Calculated properties

Q: What does HSE06@PBE give for Mg8S4Se3Te (P3m1, #156) (+1.5% biaxial strain in the (0001) plane)?
A: The theoretical E_g^dir is 2.096 eV.

Q: What does PET-OMat-S (machine-learned potential) give for Al2Sc2Y3N7 (R3m, #160) (remark: without LO-TO splitting)?
A: The highest optical phonon frequency at Γ is 635 cm^-1.

Q: What does PBEsol give for Lu2Si2O7 (C2/m)?
A: The volume is 13 Å³/atom.
Experimentally, it has a volume of 12.51 Å³/atom (293 K, diffraction).

Task: estimate the PBEsol result for SnTiCa2O6 (P4mm, #99).
Answer: theoretical E_g^dir 2.552 eV

Q: What does r2SCAN give for WSiC2 (P3m1, #156) (remark: doubtful: it includes the strain energy of another functional's geometry)?
A: The ΔH_f is 0.2 eV atom⁻¹.

Q: What does MACE-MPA-0 (machine-learned potential) give for Sc2AlGa3N6 (Cm) (remark: without LO-TO splitting)?
A: The highest optical phonon frequency at Γ is 624 cm^-1.

Q: What does r2SCAN give for Al4Ni3Pd (P4/mmm, #123)?
A: The volume is 12 Å³/atom.

Task: estimate the r2SCAN+D3(BJ) result for In4CdAs4S (R3m, #160) (+0.5% biaxial strain in the (10-10) plane) (remark: doubtful: the gap is so narrow that the bands may be crossed or inverted).
Answer: theoretical E_g^dir 0.074 eV

Q: What does revPBE give for NbInPb2O6 (Amm2, #38)?
A: The electron effective mass is 0.81 m_e.

Q: What does r2SCAN give for TlMn2O4 (Pnma, #62)?
A: The largest local magnetic moment (spin contribution) is 3.750 μ_B.

Task: estimate the PBE result for NiAgAsBr (R3m, #160) (at 1.5 GPa).
Answer: volume 20 Å³/atom

Q: What does PET-OMAD-S (machine-learned potential) give for Ag2InSbO5 (P4mm)?
A: The volume is 14 Å³/atom.